First-principles data

With LDA, we obtain for ordered NiGe₀.₂₅Si₀.₇₅ [#6] (remark: doubtful: it includes the strain energy of another functional's geometry) a formation enthalpy of -0.54 eV atom⁻¹.
Calculations on Nb2S2SeTe [P3m1] with PBE+D3(BJ) yield a calculated density of 6.093 g/cm3, a mean NN distance of 2.561 Å, a cell length a of 3.394 Å, a c-axis lattice parameter of 12.47 Å and an average distance from the Nb site to its 6 nearest neighbors of 2.580 Å.
Calculations on In3GaS6 [R3] with PBE+D3(BJ) yield a formation enthalpy of -0.65 eV atom⁻¹.
With GW (G₀W₀@PBE), we obtain for GaP [#186] (fixed GaAs cell) a calculated direct gap E_g,dir of 1.557 eV. When GaP (P63mc) is measured, the band gap is 2.19 eV (nanostructure, film, 10 K, photoluminescence excitation).
With LDA, we obtain for γ-GaSe (under biaxial strain of +1.5% in the (0001) plane) a calculated electronic band gap of 0.20 eV. As measured, unstrained GaSe (R3m) has a band gap of 2.0 eV.
With PET-MAD-S 1.6 (machine-learned potential), we obtain for HfNb2Mo3N6 [P3m1] a stiffness matrix element C44 of 247.3 GPa, a Hill-averaged Poisson ratio of 0.241, a longitudinal sound speed in the polycrystalline material of 7.510 km/s, a shear sound speed (polycrystalline) of 4.388 km/s and a θ_D from elastic constants of 659.5 K.
Calculations on PX-phase TiPbO₃ (+1% axial strain in the [001] direction) with PBE yield a calculated electronic band gap of 2.37 eV.
Calculations on 21R-SiC [#160] with TPSS (remark: doubtful: it includes the strain energy of another functional's geometry) yield a formation enthalpy of -0.37 eV atom⁻¹. Measurements on SiC (β, F-43m) find a formation enthalpy of -65.27 kJ/mol (298.15 K).
Calculations on Sn₂SbIn [#225] with PBE (remark: without LO-TO splitting) yield an ω_max(Γ) of 78 cm-1.
With PBEsol, we obtain for Ti [#225] an electronic density of states near the Fermi level (within about 0.2 eV) of 1.643 states/eV per atom, an average Fermi velocity of 3.571 10⁵ m/s, a modulus of rigidity (Hill average) of 37.89 GPa, a Young's modulus (Voigt–Reuss–Hill average) of 102.4 GPa, a stiffness matrix element C11 of 140.5 GPa and a stiffness matrix element C12 of 102.4 GPa. When Ti (P63/mmc) is measured, the shear modulus is 44.8 GPa (99.0% Ti) and the Young's modulus is 110 GPa (approximate).
Calculations on Bi₃PO₇ [#2] (fixed Bi₃SbO₇ cell) with PBE yield a mean NN distance of 1.917 Å and an average distance from the P site to its 6 nearest neighbors of 1.808 Å.
With LDA, we obtain for OsCaO₂Se [#123] (under an applied pressure of 12 GPa) a volume per atom of 14.2 Å^3/atom.